[optB88-vdW] W3MoS6Se2 (space group P3m1), under uniaxial strain of -1.5% in the [11-20] direction: hole effective mass (harmonic mean over directions) = 0.844 m_0, strain energy = 2.917 meV atom⁻¹, stress along the uniaxial loading direction (positive for tension) = -3.320 GPa
[GGA-PBEsol] Ga2AlAs3 (space group Imm2), +1.6% isotropic strain within the (001) plane: volume = 23.4 A^3/atom
[GGA-PBEsol] Ti2CrCN2 (space group P-3m1), -2.25% isotropic strain within the (11-20) plane: relative change in the (11-20) interplanar spacing = 1.340 %
[MACE-MPA-0 (machine-learned potential)] HfSn3S6Se2 (space group Cm): minimum optical phonon frequency ω_min at the Γ point (imaginary modes negative) = 50.17 cm-1
[r2SCAN meta-GGA] cubic barium dichloride: me* = 0.40 m_0
[PBE+D3(BJ)] ZrTi2SnS8 (space group C2/m), under uniaxial strain of +3% in the [100] direction: volume = 20.7 A^3/atom
[GGA-PBEsol] HfNiGe (space group F-43m), +2% isotropic strain within the (001) plane: strain energy = 11.44 meV atom⁻¹, average in-plane stress (tensile positive) = 5.595 GPa
[MS2] BN, sheet: E_vac − E_CBM = 0.98 eV
[GW (G0W0@LDA)] 1T-hafnium(IV) sulfide (space group P-3m1), uniaxially strained by +2% along [1-100], zero transverse strain: calculated minimum direct energy gap = 2.922 eV
[GGA-PBE] LaFe3Sn2 (space group P6/mmm), +0.8% isotropic strain within the (0001) plane: calculated band gap = 0.00 eV
[DFT-LDA] Sr2TiMnO6 (space group P4/mmm) (remark: not the ground state): volume = 11.0 A^3/atom
[WC] MgO (space group Fm-3m): calculated minimum direct energy gap = 4.616 eV; vs measured: band gap 7.8 eV
[GGA-PBE] Li2VCrO4 (space group C2/m), under uniaxial strain of +1.5% in the [001] direction: cell length a = 9.903 Å, lattice parameter b = 2.896 Å, c lattice constant = 5.044 Å, D_calc = 4.206 g/cm3, mean nearest-neighbour distance = 2.035 Å, distance from oxygen to the closest atom in its first coordination shell = 2.005 Å
[r2SCAN meta-GGA] InGaAlP3 (space group P3m1), [0001], [11-20] shear strain component = +3%: strain energy = 2.497 meV atom⁻¹, shear stress τ = 1.202 GPa
[PET-OMat-S (machine-learned potential)] K4CuAs2 (space group R-3m): Voigt–Reuss–Hill shear modulus = 7.62 GPa, E_Hill = 19.63 GPa, c11 = 26.58 GPa, c12 = 10.22 GPa, c13 = 7.47 GPa, c33 = 36.13 GPa
[GGA-PBEsol] Co2PtNi5 (space group Cmmm): density of electronic states g(E) within roughly 0.2 eV on either side of the Fermi level = 1.452 states/eV per atom, degree of spin polarisation around EF = -76.61 %, largest atomic spin magnetic moment = 1.710 μ_B